First-principles data

[r²SCAN] In₂Ga₂AsSb₃ [P1], point defect Ti_Ga (next to 4 Sb), 1 in every 8 substituted: lattice parameter along the a axis = 4.434 Å, unit-cell parameter b = 7.662 Å, c lattice constant = 7.626 Å, ⟨d⟩ from the doped site to its 4 NNs = 2.706 Å, lattice volume change on a per-atom basis = 0.641 %
[PBEsol] MnP-type platinum monogermanide: lattice parameter along the a axis = 5.740 Å, unit-cell parameter b = 3.701 Å, c lattice constant = 6.093 Å, density = 13.74 g cm⁻³, nearest-neighbor distance averaged over all atoms = 2.486 Å, shortest interatomic contact = 2.486 Å; vs observed: a = 5.732, b = 3.701, c = 6.088 Å (diffraction, on the paper's own axes)
[LDA] Al₄P₃As [Amm2], point defect Hg_Al (next to 4 P), biaxial ε∥ = -1.2% on (001), doping level 1/16: lattice parameter along the a axis = 3.838 Å, unit-cell parameter b = 7.675 Å, c lattice constant = 11.24 Å, ⟨d⟩ from the doped site to its 4 NNs = 2.510 Å, lattice volume change on a per-atom basis = 1.111 %
[r²SCAN] Chevrel-phase lanthanum molybdenum sulfide, point defect Cl_S (4-fold site), 1 in every 16 substituted: lattice parameter along the a axis = 9.259 Å, c lattice constant = 11.52 Å, ⟨d⟩ from the doped site to its 4 NNs = 2.598 Å, lattice volume change on a per-atom basis = 1.034 %
[PBEsol] hcp rhenium [P6₃/mmc]: lattice parameter along the a axis = 2.751 Å, c lattice constant = 4.442 Å, density = 21.24 g cm⁻³, nearest-neighbor distance averaged over all atoms = 2.731 Å, shortest interatomic contact = 2.731 Å; vs observed: a = 2.761, c = 4.457 Å (single crystal, 293 K, X-ray diffraction), density 21.03 g/cm³ (hcp)
[PBEsol] WMoSe3S, sheet: lattice parameter along the a axis = 3.237 Å, unit-cell parameter b = 5.600 Å, nearest-neighbor distance averaged over all atoms = 2.454 Å, thickness excluding van der Waals radii = 3.388 Å, average distance from S to its 3 nearest neighbors = 2.394 Å
[LDA] Pd₂Cu₃ [P4/mmm], point defect Au_Cu (site 2 of 4), 8.33% Au-doped: lattice parameter along the a axis = 2.919 Å, c lattice constant = 14.81 Å, ⟨d⟩ from the doped site to its 8 NNs = 2.668 Å, lattice volume change on a per-atom basis = 2.602 %
[PBE+D3(BJ)] InGa3TeSe3 [P3m1], Bi substituting for Se (site 2 of 3), 16.7% Bi: lattice parameter along the a axis = 3.900 Å, c lattice constant = 16.73 Å, ⟨d⟩ from the doped site to its 3 NNs = 2.825 Å, lattice volume change on a per-atom basis = 2.026 %
[PBE] ScInSi₂O₇ [C2]: lattice parameter along the a axis = 6.646 Å, unit-cell parameter b = 8.661 Å, c lattice constant = 4.749 Å, density = 4.089 g cm⁻³, nearest-neighbor distance averaged over all atoms = 1.728 Å, β (conventional cell) = 103.0 degrees
[PBEsol] cadmium silicon diphosphide [R3m]: lattice parameter along the a axis = 3.905 Å, c lattice constant = 19.55 Å, density = 3.907 g cm⁻³, nearest-neighbor distance averaged over all atoms = 2.292 Å, shortest interatomic contact = 2.155 Å; vs observed: CdSiP2 (chalcopyrite, I-42d): density 3.97 g/cm³ (pycnometric)
[PBEsol] MnP-type tungsten monophosphide: lattice parameter along the a axis = 5.692 Å, unit-cell parameter b = 3.228 Å, c lattice constant = 6.229 Å, density = 12.47 g cm⁻³, nearest-neighbor distance averaged over all atoms = 2.457 Å, shortest interatomic contact = 2.457 Å; vs observed: a = 5.722, b = 3.243, c = 6.211 Å (MnP-type orthorhombic, 300 K, Pnma setting, powder X-ray diffraction, on the paper's own axes), density 12.4 g/cm³
[PBE] HfSiC2 [R3m], Y substituting for Hf, under +2.25% of biaxial strain in the (0001) plane (on the ordered crystal's own axes), 1 in 7: lattice parameter along the a axis = 3.384 Å, c lattice constant = 16.75 Å, ⟨d⟩ from the doped site to its 4 NNs = 2.308 Å, lattice volume change on a per-atom basis = 0.942 %
[PBEsol] PtPdSi2 [Pmc21]: lattice parameter along the a axis = 3.534 Å, unit-cell parameter b = 6.004 Å, c lattice constant = 5.547 Å, density = 10.09 g cm⁻³, nearest-neighbor distance averaged over all atoms = 2.424 Å, shortest interatomic contact = 2.410 Å
[PBE] TiAlO₃ [R3̄], point defect Zr_Ti, 1 in every 8 substituted: lattice parameter along the a axis = 4.961 Å, c lattice constant = 13.97 Å, ⟨d⟩ from the doped site to its 6 NNs = 2.109 Å, lattice volume change on a per-atom basis = 1.776 %
[rVV10] MoWTe₄ [C2/m], point defect Sb_Mo, 1 in every 4 substituted: lattice parameter along the a axis = 29.99 Å, unit-cell parameter b = 3.583 Å, c lattice constant = 6.382 Å, ⟨d⟩ from the doped site to its 6 NNs = 3.018 Å, lattice volume change on a per-atom basis = 4.833 %
[PBE] GaAlS₃ [C2/m]: lattice parameter along the a axis = 15.53 Å, unit-cell parameter b = 3.657 Å, c lattice constant = 7.059 Å, β (conventional cell) = 102.9 degrees
[PBEsol] diplatinum silicide [I4/mmm]: lattice parameter along the a axis = 3.929 Å, c lattice constant = 5.945 Å, density = 15.14 g cm⁻³, nearest-neighbor distance averaged over all atoms = 2.463 Å, average distance from Si to its 8 nearest neighbors = 2.463 Å; vs observed: a = 3.933, c = 5.91 Å, density 15.196 g/cm³ (α, ZrH2 type, at 34 at.% Si, X-ray density)
[r²SCAN] thorium diantimonide [P4/nmm]: lattice parameter along the a axis = 4.413 Å, c lattice constant = 9.180 Å, density = 8.833 g cm⁻³, nearest-neighbor distance averaged over all atoms = 3.192 Å, shortest interatomic contact = 3.121 Å; vs observed: a = 4.35, c = 9.17 Å (Fe2As type)
[PBE] NaGe₂N₃ [Cmc2₁]: lattice parameter along the a axis = 9.961 Å, unit-cell parameter b = 5.850 Å, c lattice constant = 5.190 Å, density = 4.618 g cm⁻³, nearest-neighbor distance averaged over all atoms = 1.933 Å, shortest interatomic contact = 1.815 Å; vs observed: a = 9.866, b = 5.783, c = 5.122 Å (powder, time-of-flight neutron diffraction, on the paper's own axes)
[PBE+D3(BJ)] WSSe [P3m1], point defect P_Se (site 1 of 4), 1 in every 12 substituted: lattice parameter along the a axis = 3.217 Å, c lattice constant = 24.63 Å, ⟨d⟩ from the doped site to its 3 NNs = 2.428 Å, lattice volume change on a per-atom basis = -1.109 %
[PBEsol] Ni₃Cu₃Sn₂ [P6̄m2], point defect Ag_Cu, 16.7% Ag-doped: lattice parameter along the a axis = 5.363 Å, c lattice constant = 4.272 Å, ⟨d⟩ from the doped site to its 12 NNs = 2.694 Å, lattice volume change on a per-atom basis = 2.768 %
[PBEsol] Zr2NiZnAl2 [C2/m]: lattice parameter along the a axis = 9.912 Å, unit-cell parameter b = 3.801 Å, c lattice constant = 5.251 Å, density = 6.054 g cm⁻³, nearest-neighbor distance averaged over all atoms = 2.555 Å, β (conventional cell) = 91.94 degrees
[PBE] SiGe₇ [P4̄3m]: lattice parameter along the a axis = 5.721 Å
[PBE] HfMoN2 [P-6m2], C substituting for N, 12.5% C: lattice parameter along the a axis = 3.009 Å, c lattice constant = 5.566 Å, ⟨d⟩ from the doped site to its 6 NNs = 2.215 Å, lattice volume change on a per-atom basis = 0.360 %
[PBE] GaAl₂N₃ [P3m1]: lattice parameter along the a axis = 3.158 Å, c lattice constant = 15.30 Å
[PBE] GdYSb₂ [R3̄m], point defect Ca_Gd, 1 in every 7 substituted: lattice parameter along the a axis = 4.420 Å, c lattice constant = 21.64 Å, ⟨d⟩ from the doped site to its 6 NNs = 3.173 Å, lattice volume change on a per-atom basis = 0.564 %
[PBEsol] SnSiGe2 [P3m1], Al substituting for Si (site 2 of 3), 1 in 9: lattice parameter along the a axis = 4.099 Å, c lattice constant = 20.46 Å, ⟨d⟩ from the doped site to its 4 NNs = 2.516 Å, lattice volume change on a per-atom basis = 0.196 %
[PBE] ZnSnPAs [Cc]: lattice parameter along the a axis = 8.225 Å, unit-cell parameter b = 8.227 Å, c lattice constant = 7.130 Å, density = 4.885 g cm⁻³, nearest-neighbor distance averaged over all atoms = 2.460 Å, β (conventional cell) = 125.2 degrees
[PBE+D3(BJ)] SnSSe [P6₃mc], point defect Sb_Se, +1.6% biaxial strain in the (0001) plane (indexed on the ordered cell), 25% Sb doping: lattice parameter along the a axis = 3.814 Å, ⟨d⟩ from the doped site to its 3 NNs = 2.789 Å, lattice volume change on a per-atom basis = -0.001 %
[PBEsol] 4H-Ge [P63/mmc], Sb substituting for Ge (site 2 of 2), 1 in 32: lattice parameter along the a axis = 4.055 Å, c lattice constant = 13.19 Å, ⟨d⟩ from the doped site to its 4 NNs = 2.642 Å, lattice volume change on a per-atom basis = 2.085 %
[r²SCAN] D019 Ti₃Ga, point defect In_Ga, 1 in every 6 substituted: lattice parameter along the a axis = 5.724 Å, c lattice constant = 4.646 Å, ⟨d⟩ from the doped site to its 12 NNs = 2.894 Å, lattice volume change on a per-atom basis = 1.935 %
[PBE] wurtzite AlP [P63mc], Ge substituting for P, 1 in 18: lattice parameter along the a axis = 3.892 Å, c lattice constant = 6.425 Å, ⟨d⟩ from the doped site to its 4 NNs = 2.464 Å, lattice volume change on a per-atom basis = 0.917 %